Computed values

Calculations on a sheet of InGaTe2 with PBE0@PBE yield a calculated band gap of 2.68 eV. Calculations on In4GaSb3As2 (space group Imm2) (on the lattice of In4GaSb3P2) with r2SCANh yield a calculated band gap of 0.69 eV. When GaTe0.5Se0.5 (alloy, monoclinic, C2/m) is measured, the band gap is 1.8 eV (nanostructure, photoluminescence). With r2SCAN+D3(BJ), we obtain for trigonal Ga₂TeSe (space group No. 156) a calculated band gap of 0.88 eV. Calculations on trigonal Ti₂CN (space group No. 164) with DFT-PBE yield a calculated band gap of 0.00 eV. Calculations on orthorhombic AlInPAs (space group No. 25) with HSE06@PBE yield a calculated band gap of 1.79 eV. Calculations on hexagonal SbTaS₂Se₂ (space group No. 187) (ε_[112̄0] = +1%, uniaxial) with PBE+D3(BJ) yield a calculated band gap of 0.00 eV. With DFT-PBEsol, we obtain for NiCo2Se4 (space group Fd-3m) (-2% biaxial strain in the (001) plane) a calculated band gap of 0.00 eV. With GFN1-xTB (tight binding), we obtain for TiMoSe4 (space group P-6m2) (+2.25% shear strain between [0001] and [11-20]) (remark: doubtful: it relaxed to a cell whose proportions differ from the given one's by over 8%) a calculated band gap of 0.00 eV. With DFT-PBEsol, we obtain for TiCo2Al (space group P4/mmm) (-4.5% uniaxial strain along [001], other dimensions held) a calculated band gap of 0.00 eV. Calculations on D019 GaTi₃ (space group No. 194) (+4.5% shear deformation between [112̄0] and [0001]) with DFT-PBEsol yield a calculated band gap of 0.00 eV. With DFT (LDA), we obtain for tetragonal ScMg₂ intermetallic (space group No. 141) a calculated band gap of 0.00 eV. Calculations on rhombohedral Al₂PAs (space group No. 160) ((0001) plane strained biaxially by -1%) with GW (G0W0 from PBE) yield a calculated band gap of 1.96 eV. Calculations on trigonal SnPtSSe₃ (space group No. 156) with PBE+D3(BJ) yield a calculated band gap of 0.00 eV. Calculations on CdCoO3 (space group P4/mmm) (started as P4/mbm) with LDA+U yield a calculated band gap of 0.00 eV. With HSE06@PBE, we obtain for cubic cesium palladium fluoride (Cs₂PdF₆) (space group No. 225) (under uniaxial strain of +2% in the [111] direction, other dimensions fixed) a calculated band gap of 4.51 eV. With DFT-r2SCAN, we obtain for La2SSe2 (space group P-6m2) (-0.5% biaxial strain in the (10-10) plane) a calculated band gap of 1.54 eV. In experiments on MoWS2Se2 (alloy, P63/mmc), the optical gap is 1.74 eV (nanostructure, UV-Vis absorbance). With GW (G0W0 from PBE), we obtain for hexagonal MoWS₂Se₂ (space group No. 187) (ε_[11̄00] = -1%, uniaxial) (remark: doubtful) a calculated band gap of 1.24 eV. With DFT-HSE06, we obtain for monoclinic titanium platinum sulfide (TiPtS₄) (space group No. 12) (at 3 GPa) a calculated band gap of 0.00 eV. Calculations on trigonal GeSi₇ (space group No. 156) with WC yield a calculated band gap of 0.49 eV. Calculations on trigonal GeSi₃C₄ (space group No. 156) with HSE06@PBE yield a calculated band gap of 2.89 eV. Measurements on Si (Cmcm) find a band gap of 1.35 eV (Si24, quasi-direct). With B3LYP, we obtain for open-framework Si (Si24) a calculated band gap of 1.71 eV. Calculations on monoclinic Al₃In₃P₂As₄ (space group No. 8) with DFT-PBEsol yield a calculated band gap of 0.88 eV. Experimentally, BN (P63/mmc) has a band gap of 6.4 eV (hexagonal, approximate). Calculations on hexagonal BN with GW (G0W0 from PBE) yield a calculated band gap of 5.11 eV. In the lab, CdSe (P63mc) shows a band gap of 1.7 eV (hexagonal). Calculations on wurtzite CdSe (space group P63mc) with DFT-HSE06 yield a calculated band gap of 1.48 eV.